| Compound | Space group | System | Theory | Remark | Result | expt. |
|---|---|---|---|---|---|---|
| zirconium(IV) molybdate | P-3m1 | pressurized to 1.5 GPa | rev-vdW-DF2 | - | hole mass (harmonic mean over directions) 2.476 m_e | - |
| GeO₃Ti | P4mm | pressurized to 4 GPa | OFR2 | - | hole mass (harmonic mean over directions) 0.568 m_e | - |
| CoNi₂Pt | I-4m2 | - | r2SCAN | - | lattice constant a 3.635 Å; lattice constant c 7.241 Å; density 12.89 g/cm³; mean distance to the nearest neighbour 2.565 Å | - |
| CsCl-type yttrium monoantimonide | Pm-3m | - | r2SCAN | - | volume 27.5 Å³ per atom | YSb (Fm-3m): volume 29.28 Å³/atom (diffraction) |
| V2W2C3 | C2/m | - | mBEEF | - | density of states within about 0.2 eV of the Fermi level 0.507 states/eV per atom | - |
| NbMoCo3Al3 | Pmm2 | - | HSE06 | - | net magnetic moment 0.70 μB per atom | - |
| AlAs₄Ga₅Sb₂ | P3m1 | under biaxial strain of +1.2% in the (0001) plane | r2SCAN | - | volume 25.3 Å³ per atom | - |
| ordered Sn₀.₄Ge₀.₆Te | R-3m | - | PET-OMat-S (machine-learned potential) | - | formation energy -0.16 eV per atom | - |
| MoAu5 | Cmmm | - | PBEsol | not the ground state | bulk modulus 175 GPa | - |
| K₂Li₂P₂Sr | R-3m | under biaxial strain of -1% in the (0001) plane | HSE06 | - | theoretical band gap 0.00 eV | - |
| Co₁₅FeNi₄ | P4/mmm | pressurized to 7.5 GPa | PBEsol | - | net magnetic moment 1.43 μB per atom | - |
| Hg₃S₂Se | R3m | - | r2SCAN | - | density 7.581 g/cm³; mean distance to the nearest neighbour 2.584 Å; lattice constant a 4.250 Å; lattice constant c 31.29 Å; mean distance from the Hg site to its 4 nearest neighbours 2.605 Å | - |
| Pt₄Si | P4/nmm | - | MACE-MPA-0 (machine-learned potential) | without LO-TO splitting | highest zone-center phonon frequency 367 cm⁻¹ | - |
| Ba₂Cd₂Cu₂S₅ | C2/m | - | PBEsol+D3(BJ) | - | hole mass (harmonic mean over directions) 0.666 m_e | - |
| ordered MgS₀.₂Se₀.₈ | Immm | - | TASK | doubtful | mean electron effective mass 0.34 electron masses | - |
| Cu₂F₄O₂Ru | C2/m | in the RuAg₂O₂F₄ lattice | SOGGA11-X | - | theoretical smallest direct gap 2.968 eV; median energy of the optical transitions 3.943 eV | - |
| KNp2Te6 | Immm | +3% biaxial strain in the (001) plane, other dimensions held | HSE06 | - | theoretical band gap 0.00 eV | - |
| TiAg | Imma | - | HSE06 | - | theoretical band gap 0.00 eV | - |
| Mo₂Nb₂S₇Se | P3m1 | - | rVV10 | doubtful: it includes the strain energy of another functional's geometry | formation energy -0.99 eV per atom | - |
| Fe₂Pd | P-3m1 | - | r2SCAN | - | volume 13.3 Å³ per atom | - |
| ordered Si₁.₅Sn₀.₅C | P3m1 | under biaxial strain of +1.5% in the (0001) plane | MACE-MPA-0 (machine-learned potential) | - | energy relative to the unstrained cell 4.001 meV/atom; mean in-plane stress, positive in tension 2.763 GPa | - |
| Ge₄P₄Ru | P1 | -0.75% [100] uniaxial strain | r2SCAN | - | volume 18.1 Å³ per atom | - |
| Hg₂Mg₄S₃Se₃ | P3m1 | - | r2SCANh | - | theoretical smallest direct gap 1.801 eV | - |
| CaIrPtSn₄Sr | Amm2 | - | r2SCAN | - | longest distance from Sr to its first shell of neighbours 3.627 Å | - |